Calculated properties

hybrid DFT (HSE06) run on orthorhombic intermetallic MnCoRhSn (Pmmm) (remark: doubtful: it relaxed to a cell whose proportions differ from the given one's by over 8%; without LO-TO splitting) finished: highest optical phonon frequency at Γ = 232 cm⁻¹
AM05 run on zincblende LaN finished: volume per atom = 21.4 Å^3/atom [experimental value: LaN (Fm-3m): volume 18.30 Å³/atom (diffraction)]
DFT (r2SCAN) run on rhombohedral yttrium tungsten oxide (Y6WO12) (R-3), ε_biax = +3% in the (11-20) plane, all other strains zero finished: strain energy per atom = 24.89 meV/atom, mean biaxial stress (tension positive) = 9.091 GPa
DFT (r2SCAN) run on orthorhombic vanadium ruthenium iridium oxide (VRuIr2O8) (Immm) finished: spin polarization near EF = 16.28 %, highest phonon frequency at q = 0 for the cell used in the calculation = 721.7 cm⁻¹, maximum site-projected spin moment = 0.984 μ_B
DFT (PBEsol) run on trigonal intermetallic Hf3Zn2Ga (P-3m1) (remark: without LO-TO splitting) finished: highest optical phonon frequency at Γ = 202 cm⁻¹
hybrid DFT (HSE06) run on orthorhombic intermetallic SrYAl2 (Amm2) (remark: doubtful: it relaxed to a cell whose proportions differ from the given one's by over 8%) finished: bulk modulus B0 = 41 GPa
BEEF-vdW run on tetragonal intermetallic Sc2Au2CdCu (I4/mmm) finished: electronic density of states near the Fermi level (within about 0.4 eV) = 0.396 states/eV per atom
WC run on tetragonal intermetallic Hf3TaRh2 (P4/mmm) finished: electronic density of states near the Fermi level (within about 0.2 eV) = 0.655 states/eV per atom